Q: What does DFT-HSE06 give for cubic cesium platinide (Cs2Pt) (Fm-3m, #225)?
A: The theoretical smallest direct gap is 2.244 eV.

Q: What does DFT-HSE06 give for tetragonal Rb2PBr5 (I4mm, #107)?
A: The theoretical smallest direct gap is 3.450 eV.

Task: estimate the HISS result for monoclinic CdMg3S2Te2 (Pm, #6) (+0.75% isotropic strain within the (001) plane).
Answer: theoretical smallest direct gap 2.245 eV

Q: What does DFT (LDA) give for rock-salt magnesium oxide (-1% strain applied along the [001] axis)?
A: The theoretical smallest direct gap is 5.063 eV.
Experiment gives unstrained MgO (rocksalt, Fm-3m) a band gap of 7.77 eV (300 K).

Task: estimate the revTPSS result for rhombohedral MgCdS2 (R3m, #160).
Answer: theoretical smallest direct gap 2.015 eV

Task: estimate the rev-vdW-DF2 result for tetragonal AgCuAl2Se4 (I-4, #82).
Answer: theoretical smallest direct gap 0.757 eV

Q: What does DFT-HSE06 give for CsKLi2O2 (Cm)?
A: The theoretical smallest direct gap is 3.337 eV.

Q: What does DFT-HSE06 give for rhombohedral CdHg2S2Se (R3m, #160)?
A: The theoretical smallest direct gap is 0.632 eV and the hole mass (harmonic mean over directions) is 0.178 m_e.

Q: What does sX-LDA give for orthorhombic Hf2N2S (Immm, #71) (-2.4% strain applied along the [010] axis)?
A: The theoretical smallest direct gap is 2.768 eV.

Q: What does DFT-HSE06 give for tetragonal MgCdPb2N4 (I-4, #82)?
A: The theoretical smallest direct gap is 0.255 eV.

Q: What does B3PW91 give for monoclinic PbSi5 (C2/m, #12) (-1.2% isotropic strain within the (001) plane)?
A: The theoretical smallest direct gap is 0.931 eV.

Q: What does DFT (LDA) give for trigonal TlLaHgBr6 (P312, #149) (under an applied pressure of 1 GPa)?
A: The theoretical smallest direct gap is 1.676 eV.

Q: What does DFT-r2SCAN give for monoclinic SrZnAl2O5 (C2, #5)?
A: The theoretical smallest direct gap is 3.605 eV.

Q: What does SCAN give for zinc-blende ZnSe (F-43m) (+1% uniaxial strain along [110])?
A: The theoretical smallest direct gap is 1.807 eV.
Measurements on unstrained ZnSe (F-43m) find a band gap of 2.8 eV (0 K).

Task: estimate the WC result for monoclinic Mg2Sb2S4BrCl (Cm, #8).
Answer: theoretical smallest direct gap 1.905 eV

Task: estimate the DFT-r2SCAN result for rhombohedral AlBP2 (R3m, #160).
Answer: theoretical smallest direct gap 1.832 eV

Task: estimate the DFT-HSE06 result for trigonal In3Ga3As4Bi2 (P3m1, #156) (remark: doubtful).
Answer: theoretical smallest direct gap 0.517 eV

Q: What does r²SCAN+rVV10 give for PdO2 (R-3m)?
A: The theoretical smallest direct gap is 1.688 eV.

Task: estimate the DFT-HSE06 result for tetragonal Mg3Zn2O5 (I4/mmm, #139) (sheared by +1.8% between the [001] and [100] axes).
Answer: theoretical smallest direct gap 4.847 eV

Task: estimate the r²SCANh result for AlSb (P42/mnm).
Answer: theoretical smallest direct gap 1.709 eV
Measurements on AlSb (F-43m) find a smallest direct gap of 2.22 eV (single crystal, 300 K, p-type, electroreflectance).

Q: What does TPSSh give for monoclinic NaIn2GaI4 (P2/m, #10) (-0.75% strain applied along the [001] axis)?
A: The theoretical smallest direct gap is 1.951 eV.

Task: estimate the DFT-PBEsol result for tetragonal NaCd2AlS4 (I-42m, #121) (using the AgCd2AlS4 cell parameters).
Answer: theoretical smallest direct gap 2.257 eV

Q: What does HSE06+D3(BJ) give for rhombohedral antimony telluride (R-3m, #166) (+1.6% strain applied along the [1-100] axis) (remark: doubtful: the gap is so narrow that the bands may be crossed or inverted)?
A: The theoretical smallest direct gap is 0.050 eV.

Task: estimate the r²SCANh result for orthorhombic In3Ga2As5 (Imm2, #44) (using the In3Ga2P5 cell parameters).
Answer: theoretical smallest direct gap 1.419 eV

Q: What does DD-r²SCANH give for chalcopyrite magnesium silicon arsenide (I-42d, #122) (-0.8% isotropic strain within the (100) plane)?
A: The theoretical smallest direct gap is 1.908 eV.
Measurements on unstrained MgSiAs2 (I-42d) find an optical gap of 1.83 eV (at an unstated temperature).

Q: What does WC give for trigonal ScInGaN3 (P3m1, #156) (under an applied pressure of 3 GPa)?
A: The theoretical smallest direct gap is 1.852 eV.

Q: What does HLE17 give for InGa3P4 (R3m)?
A: The theoretical smallest direct gap is 1.369 eV.

Q: What does DFT-HSE06 give for trigonal Cs2PdF6 (P-3m1, #164) (under an applied pressure of 10 GPa)?
A: The theoretical smallest direct gap is 4.424 eV.

Q: What does DFT-HSE06 give for monoclinic SbNO (Cc, #9)?
A: The theoretical smallest direct gap is 3.085 eV.

Q: What does MN12-SX give for orthorhombic sodium peroxide (NaO) (Cmce, #64)?
A: The theoretical smallest direct gap is 4.552 eV.

Q: What does r²SCAN+rVV10 give for trigonal SrMg5As4 (P-3m1, #164)?
A: The theoretical smallest direct gap is 1.788 eV.

Task: estimate the DFT-r2SCAN result for monoclinic HfTi3O8 (Pm, #6).
Answer: theoretical smallest direct gap 3.621 eV